Simulation summary

r2SCAN gives VNiPt7Cu (space group Pm) a maximum local magnetic moment of 1.62 μB, a μ0M of 0.00 T, a modulus of the electron spin polarization P(EF) of 0.0 % and an E(lowest non-FM order) − E(FM) of -55 meV per magnetic atom.
r2SCAN+rVV10 gives EuAl2Ge2 (space group P-3m1) (remark: the magnetic order is undecided) a maximum local magnetic moment of 6.78 μB, a μ0M of 0.74 T, a modulus of the electron spin polarization P(EF) of 72 % and an E(lowest non-FM order) − E(FM) of 1 meV per magnetic atom. When it is measured, the saturation moment per atom is 1.4 μB (trigonal CaAl2Si2-type, single crystal, 2 K, isothermal magnetization).
r2SCAN gives CsZr2Te3 (space group P-6m2) (remark: the magnetic order is undecided) a maximum local magnetic moment of 0.35 μB, a μ0M of 0.07 T, a modulus of the electron spin polarization P(EF) of 12 % and an E(lowest non-FM order) − E(FM) of 0.0 meV per magnetic atom.
r2SCAN gives CrTh2N3 (space group Immm) a maximum local magnetic moment of 2.22 μB, a μ0M of 0.00 T, a modulus of the electron spin polarization P(EF) of 0.0 % and an E(lowest non-FM order) − E(FM) of -269 meV per magnetic atom.
r2SCAN predicts that VFeAs2 (space group P21/m) has a maximum local magnetic moment of 2.58 μB, a μ0M of 0.00 T, a modulus of the electron spin polarization P(EF) of 0.0 % and an E(lowest non-FM order) − E(FM) of -75.1 meV per magnetic atom.
r2SCAN gives ZrMnAs (space group P-62m) a maximum local magnetic moment of 3.34 μB, a μ0M of 0.00 T, a modulus of the electron spin polarization P(EF) of 0.0 % and an E(lowest non-FM order) − E(FM) of -44 meV per magnetic atom.
r2SCAN+rVV10 predicts that Hf2Bi (space group I4/mmm) has a maximum local magnetic moment of 0.13 μB, a μ0M of 0.07 T, a modulus of the electron spin polarization P(EF) of 20 % and an E(lowest non-FM order) − E(FM) of 3 meV per magnetic atom.
r2SCAN+U predicts that Sr2FeTiO6 (space group P4/mmm) has a maximum local magnetic moment of 3.48 μB, a μ0M of 0.40 T, a modulus of the electron spin polarization P(EF) of 100 % and an E(lowest non-FM order) − E(FM) of 25 meV per magnetic atom.
r2SCAN gives β-manganese monoboride a maximum local magnetic moment of 2.15 μB, a μ0M of 1.46 T, a modulus of the electron spin polarization P(EF) of 28 % and an E(lowest non-FM order) − E(FM) of 114 meV per magnetic atom. In the lab, MnB (Pnma) shows a saturation moment per atom of 0.96 μB (extrapolated to 0 K).
r2SCAN gives FeCoAs2 (space group P21/m) a maximum local magnetic moment of 1.79 μB, a μ0M of 0.00 T, a modulus of the electron spin polarization P(EF) of 0.0 % and an E(lowest non-FM order) − E(FM) of -68 meV per magnetic atom.
r2SCAN gives LuMg2 (space group P4/nmm) (remark: the magnetic order is undecided) a maximum local magnetic moment of 0.17 μB, a μ0M of 0.05 T, a modulus of the electron spin polarization P(EF) of 26 % and an E(lowest non-FM order) − E(FM) of 2 meV per magnetic atom.
r2SCAN gives Ra3CoScO6 (space group Pc) a maximum local magnetic moment of 2.53 μB, a μ0M of 0.00 T and an E(lowest non-FM order) − E(FM) of -129 meV per magnetic atom.
r2SCAN gives Li2RhIr (space group P-3m1) (remark: the magnetic order is undecided) a maximum local magnetic moment of 0.35 μB, a μ0M of 0.06 T, a modulus of the electron spin polarization P(EF) of 13 % and an E(lowest non-FM order) − E(FM) of 0.0 meV per magnetic atom.
r2SCAN gives uranium monoarsenide (space group R-3m) (remark: the magnetic order is undecided) a maximum local magnetic moment of 2.45 μB, a μ0M of 0.64 T, a modulus of the electron spin polarization P(EF) of 60 % and an E(lowest non-FM order) − E(FM) of 0.0 meV per magnetic atom. Experimentally, UAs (rock-salt, Fm-3m) has an ordered moment of 1.93 μB (for U, antiferromagnetic phase between 66 and 128 K, neutron diffraction).
r2SCAN gives CuPdO2 (space group Pmmm) a maximum local magnetic moment of 0.51 μB, a μ0M of 0.00 T, a modulus of the electron spin polarization P(EF) of 0.0 % and an E(lowest non-FM order) − E(FM) of -31.6 meV per magnetic atom.
r2SCAN+rVV10 predicts that 1T-Gd2CCl2 (space group P-3m1) (remark: the magnetic order is undecided) has a maximum local magnetic moment of 6.96 μB, a μ0M of 0.00 T and an E(lowest non-FM order) − E(FM) of 0.0 meV per magnetic atom.
r2SCAN+U predicts that BaFeO3 (space group P-3m1) has a maximum local magnetic moment of 3.89 μB, a μ0M of 0.00 T and an E(lowest non-FM order) − E(FM) of -96.2 meV per magnetic atom. Experiment gives BaFeO3 (cubic perovskite, Pm-3m) a saturation moment per atom of 0.7 μB (powder, in a saturating field, magnetisation).
r2SCAN+U gives Sr2MnFeO6 (space group P63/mmc) (remark: the magnetic order is undecided) a maximum local magnetic moment of 3.49 μB, a μ0M of 0.00 T, a modulus of the electron spin polarization P(EF) of 0.0 % and an E(lowest non-FM order) − E(FM) of -4 meV per magnetic atom.
r2SCAN gives GdHoAl6 (space group P-6m2) (remark: 4f moments left out) a maximum local magnetic moment of 7.15 μB, a μ0M of 0.00 T, a modulus of the electron spin polarization P(EF) of 0.0 % and an E(lowest non-FM order) − E(FM) of -16 meV per magnetic atom.
r2SCAN predicts that UAu2Pb (space group P63/mmc) has a maximum local magnetic moment of 2.61 μB, a μ0M of 0.00 T, a modulus of the electron spin polarization P(EF) of 0.0 % and an E(lowest non-FM order) − E(FM) of -33 meV per magnetic atom.
r2SCAN gives Fe2AsS3 (space group Pm) a maximum local magnetic moment of 1.00 μB, a μ0M of 0.00 T, a modulus of the electron spin polarization P(EF) of 0.0 % and an E(lowest non-FM order) − E(FM) of -6.2 meV per magnetic atom.
PBE predicts that Co2S (space group Fm-3m) has a maximum local magnetic moment of 0.14 μB, a μ0M of 0.09 T, a modulus of the electron spin polarization P(EF) of 62 % and an E(lowest non-FM order) − E(FM) of 1 meV per magnetic atom.
r2SCAN predicts that YNpO4 (space group R-3m) has a maximum local magnetic moment of 1.77 μB, a μ0M of 0.00 T and an E(lowest non-FM order) − E(FM) of -32 meV per magnetic atom.
r2SCAN gives α-gadolinium metaborate (remark: the magnetic order is undecided) a maximum local magnetic moment of 6.88 μB, a μ0M of 0.83 T and an E(lowest non-FM order) − E(FM) of 0.0 meV per magnetic atom.
r2SCAN+rVV10 gives La2IrGe2 (space group Cmcm) a maximum local magnetic moment of 0.16 μB, a μ0M of 0.00 T, a modulus of the electron spin polarization P(EF) of 0.0 % and an E(lowest non-FM order) − E(FM) of -5.9 meV per magnetic atom.
r2SCAN gives PrCo2In (space group Pmma) (remark: 4f moments left out; the magnetic order is undecided) a maximum local magnetic moment of 2.03 μB, a μ0M of 0.55 T, a modulus of the electron spin polarization P(EF) of 5 % and an E(lowest non-FM order) − E(FM) of 2 meV per magnetic atom.
r2SCAN predicts that FeCo2Ni (space group Fm-3m) has a maximum local magnetic moment of 2.94 μB, a μ0M of 1.87 T, a modulus of the electron spin polarization P(EF) of 59 % and an E(lowest non-FM order) − E(FM) of 198 meV per magnetic atom.
r2SCAN predicts that Ti3IrGa5 (space group P-62m) has a maximum local magnetic moment of 0.37 μB, a μ0M of 0.00 T, a modulus of the electron spin polarization P(EF) of 0.0 % and an E(lowest non-FM order) − E(FM) of -6.9 meV per magnetic atom.
r2SCAN predicts that Pr2Co2I (space group P63/mmc) (remark: 4f moments left out; the magnetic order is undecided) has a maximum local magnetic moment of 1.72 μB, a μ0M of 0.24 T, a modulus of the electron spin polarization P(EF) of 33 % and an E(lowest non-FM order) − E(FM) of 3 meV per magnetic atom.
r2SCAN predicts that BaLa2Al2Si2 (space group Immm) has a maximum local magnetic moment of 0.15 μB, a μ0M of 0.06 T, a modulus of the electron spin polarization P(EF) of 23 % and an E(lowest non-FM order) − E(FM) of 9 meV per magnetic atom.
r2SCAN gives V4GaGe2Si (space group I4/mcm) a maximum local magnetic moment of 1.17 μB, a μ0M of 0.00 T, a modulus of the electron spin polarization P(EF) of 0.0 % and an E(lowest non-FM order) − E(FM) of -35.8 meV per magnetic atom.
r2SCAN predicts that UNi10Si2 (space group P4/nmm) has a maximum local magnetic moment of 1.60 μB, a μ0M of 0.00 T, a modulus of the electron spin polarization P(EF) of 0.0 % and an E(lowest non-FM order) − E(FM) of -28 meV per magnetic atom.